DFT results

At the DFT-PBEsol level, MoWGe<sub>2</sub>Si<sub>2</sub> (No. 35) (2 + 2 superlattice) shows a mean atomic volume of 14 Å³/atom.

At the SevenNet-l3i5 (machine-learned potential) level, PbSnSeS (P4/mmm) shows a mean atomic volume of 27 Å³/atom.

According to PBE+D3(BJ), Sn2TeSSe2 (P2/m) (superlattice period 2 + 2) has a mean atomic volume of 26 Å³/atom.

At the DFT-PBEsol level, TaNbSi2C4 (P3m1) (1 + 1 superlattice) shows a mean atomic volume of 12 Å³/atom.

According to PET-OMat-S+D3(BJ) (machine-learned potential), CsKSn<sub>2</sub>I<sub>6</sub> (No. 123) (1 + 1 superlattice) has a mean atomic volume of 47 Å³/atom.

According to DFT-r2SCAN, HfTiN<sub>2</sub> (No. 12) has a mean atomic volume of 11 Å³/atom.

According to PET-OMat-S (machine-learned potential), Sn<sub>2</sub>SiGeC<sub>4</sub> (No. 156) (3 + 3 superlattice) has a mean atomic volume of 14 Å³/atom.

At the PET-OMat-S (machine-learned potential) level, Cs<sub>2</sub>SnPbCl<sub>6</sub> (No. 123) (1 + 1 superlattice) shows a mean atomic volume of 37 Å³/atom.

According to EAM (force field), PtAu (No. 65) (1 + 1 superlattice) has a mean atomic volume of 16 Å³/atom.

At the MACE-MPA-0 (machine-learned potential) level, TaNbN<sub>2</sub> (No. 44) (3 + 3 superlattice) shows a mean atomic volume of 11 Å³/atom.

According to MEAM (force field), NiPd (No. 129) (4 + 4 superlattice) has a mean atomic volume of 13 Å³/atom.

According to DFT-PBEsol, Zn<sub>2</sub>SnSiO<sub>6</sub> (No. 146) has a mean atomic volume of 10 Å³/atom.

At the PET-OMAD-S (machine-learned potential) level, CuIr (No. 123) (3 + 3 superlattice) shows a mean atomic volume of 13 Å³/atom.

According to DFT-PBEsol, NbW<sub>3</sub> (No. 166) has a mean atomic volume of 16 Å³/atom.

According to PET-OMAD-S (machine-learned potential), Ag<sub>2</sub>Cu<sub>4</sub>SnAu (No. 156) (2 + 2 superlattice) has a mean atomic volume of 15 Å³/atom.

At the DFT-PBE level, IrPtCo<sub>2</sub>Si<sub>4</sub> (No. 6) (1 + 1 superlattice) shows a mean atomic volume of 13 Å³/atom.

According to DFT-PBE, ZrNbC2 (P4/mmm) has a mean atomic volume of 12 Å³/atom.

According to DFT-PBEsol, Ti<sub>2</sub>Zr<sub>2</sub>SiGe (No. 38) (1 + 1 superlattice) has a mean atomic volume of 18 Å³/atom.

When LiBr (Fm-3m) is measured, the volume is 20.81 Å³/atom (diffraction). At the PET-MAD-S 1.6 (machine-learned potential) level, rock-salt LiBr (Fm-3m) shows a mean atomic volume of 20 Å³/atom.

Experimentally, RbCl (Fm-3m) has a volume of 35.63 Å³/atom (diffraction). At the RPBE level, RbCl (Pm-3m) shows a mean atomic volume of 35 Å³/atom.

According to DFT-PBEsol, Cs<sub>2</sub>Sn<sub>2</sub>IBr<sub>4</sub>Cl (No. 123) (1 + 1 superlattice) has a mean atomic volume of 39 Å³/atom.

According to DFT-PBE, TiMoSiGe (No. 156) (3 + 3 superlattice) has a mean atomic volume of 16 Å³/atom.

At the PET-OMAD-S (machine-learned potential) level, ScInN<sub>2</sub> (No. 156) (1 + 1 superlattice) shows a mean atomic volume of 15 Å³/atom.

At the PET-OMat-S (machine-learned potential) level, Pd<sub>4</sub>SnPbGe<sub>2</sub> (No. 4) (2 + 2 superlattice) shows a mean atomic volume of 19 Å³/atom.